Simulation summary

niobium iridium phosphide NbIrP in P-62m
functional: DFT-LDA
volume: 14.0 Å³ per atom

AgBi3S6 in P-1, -0.8% uniaxial strain along [010]
functional: DFT (PBEsol)
volume: 23.9 Å³ per atom

PtCu3Ag2 intermetallic in P-3m1
functional: DFT (PBEsol)
volume: 13.9 Å³ per atom

NaCl-type barium telluride
functional: r2SCAN meta-GGA
volume: 44.0 Å³ per atom
lab value: volume = 42.62 Å³/atom (diffraction)

L12 TiAl3 in Pm-3m
functional: HSE06 hybrid DFT
volume: 15.5 Å³ per atom

Zn3CdSeTe3 in Amm2
functional: PET-MAD-S 1.6 (machine-learned potential)
volume: 28.6 Å³ per atom

ordered LaHg0.75Zn0.25 in P4/mmm, external pressure of 8 GPa
functional: OFR2
volume: 24.8 Å³ per atom

calcium lanthanum sulfide CaLaS2 in P4/mmm
functional: r2SCAN meta-GGA
volume: 24.5 Å³ per atom

potassium arsenide in P63/mmc
functional: PET-OMAD-S (machine-learned potential)
volume: 36.5 Å³ per atom
lab value: volume = 36.99 Å³/atom (diffraction)

Pt4AgTiCu4 intermetallic in Pmmm, external pressure of 20 GPa
functional: DFT (PBEsol)
volume: 12.7 Å³ per atom

yttrium lutetium oxide Y2Lu2O in P4/mmm
functional: DFT (PBEsol)
volume: 22.3 Å³ per atom

GaIn4P4As in I-4m2, external pressure of 1 GPa
functional: r2SCAN meta-GGA
volume: 24.8 Å³ per atom

Cu2Ba2STeSe in Cm
functional: DFT (PBEsol)
volume: 24.9 Å³ per atom

cobalt distannide in Fm-3m, (001) plane strained biaxially by -1%
functional: DFT (PBEsol)
volume: 18.8 Å³ per atom
lab value: unstrained CoSn2 (I4/mcm): volume = 18.42 Å³/atom (diffraction)

calcium zinc oxide Ca3ZnO4 in Cmmm, uniaxially strained by -0.8% along [001]
functional: MACE-MPA-0 (machine-learned potential)
volume: 13.1 Å³ per atom

ordered Sr0.25Ca0.75S in P4/mmm, uniaxially strained by +1.5% along [110]
functional: vdW-DF2
volume: 26.1 Å³ per atom